Simulation summary

1. La3Au3Bi4 in I-43d: the study of doping limits (r2SCAN, against HSE06's band edges) n-type doping limit (E_CBM − EF) -0.32 eV, p-type doping limit above the VBM -0.32 eV
2. Mn6ZnGaN2 in P4/mmm: r2SCAN net spin moment 0.01 μB/atom
3. Bi2P4O13 in C2/c: r2SCAN atomic volume 13.9 A^3/atom [measured: volume = 13.81 Å³/atom (diffraction)]
4. ZrSeS in P3m1: HSE06+D3 net spin moment 0.00 μB/atom
5. TmPt3Si2 in Imma: r2SCAN ρ_calc 13.54 g/cc, energy relative to competing phases 187 meV atom⁻¹, Fermi-level density of states 0.43 per eV per atom
6. CdSb2 in I4122: r2SCAN+rVV10 ρ_calc 6.27 g/cc, energy relative to competing phases 20 meV atom⁻¹, energy of cohesion 2.34 eV per atom
7. Mg2Ag5Sn in P4/mmm: r2SCAN+rVV10 ΔHf -0.11 eV per atom
8. AgCuMgSnTe4 in I-4: r2SCAN+rVV10 bulk elastic modulus 46 GPa
9. Ga2Al4O9 in P-3c1: PBEsol ρ_calc 4.85 g/cc, energy relative to competing phases 10 meV atom⁻¹
10. MgCo2(PO4)2 in P21/c: r2SCAN ρ_calc 3.47 g/cc, energy relative to competing phases -13 meV atom⁻¹, energy of cohesion 5.35 eV per atom
11. Ag8Ge4TeSe4S7 in P1: r2SCAN, without spin-orbit coupling, at 300 K conduction-band density of states effective mass 0.16 m0, m*_DOS,h 2.41 m0
12. ordered ZnTe0.5S0.5 (010) surface in Cm: the study of adsorption in HSE06 (starting from r2SCAN+rVV10's structures) oxygen adsorption energy calculated with the HSE06 hybrid functional 2.12 eV, sulfur adsorption energy calculated with the HSE06 hybrid functional 0.69 eV, oxygen adsorption energy minus sulfur adsorption energy with the HSE06 hybrid functional 1.43 eV